First-principles data

At the GW (G0W0 from LDA) level, the lithium copper antimonide Li2CuSb (space group F-43m, #216) shows a theoretical electronic band gap of 0.80 eV.

According to PBEsol0, Ba2TiSnO6 (space group P4/mmm) (+3% biaxial strain in the (001) plane) has a theoretical electronic band gap of 3.89 eV.

At the PW91 level, cubic BaZrO3 (space group Pm-3m) (+1.6% biaxial strain in the (110) plane) shows a theoretical electronic band gap of 3.00 eV. Experiment gives unstrained BaZrO3 (cubic perovskite, Pm-3m) a band gap of 5.33 eV.

At the PBEsol level, ordered Hf0.25Zr0.5Ti0.25O2 (space group P2/m, #10) shows a theoretical electronic band gap of 1.75 eV.

At the WC level, LaS (space group Fm-3m) (on the lattice of LuS) shows a theoretical electronic band gap of 0.00 eV.

According to optB88-vdW+U, EuBi3 intermetallic (space group P4/mmm, #123) has a theoretical electronic band gap of 0.00 eV.

According to PBE0@PBE, Hg2ZnTe3 (space group C2) (+2% biaxial strain in the (100) plane) has a theoretical electronic band gap of 1.46 eV.

At the LDA level, 1T-HfSe2 (space group P-3m1) (+1.5% biaxial strain in the (0001) plane) (remark: doubtful: the gap is so narrow that the bands may be crossed or inverted) shows a theoretical electronic band gap of 0.14 eV. When unstrained HfSe2 (P-3m1) is measured, the band gap is 1.0 eV (295 K, scanning tunnelling spectroscopy).

At the HSE06@PBE level, ordered Sn0.25Ge0.75Se0.5Te0.5 (space group Pm, #6) shows a theoretical electronic band gap of 0.66 eV.

According to LAK, L12 Cu3Au (space group Pm-3m, #221) has a theoretical electronic band gap of 0.00 eV. In the lab, it shows a band gap of 0 eV (a metal, no gap).

At the HSEsol level, Ge5HfN8 (space group Pm) shows a theoretical electronic band gap of 2.73 eV.

According to r²SCAN+D3(BJ), PbCl2-type BaI2 has a theoretical electronic band gap of 3.75 eV.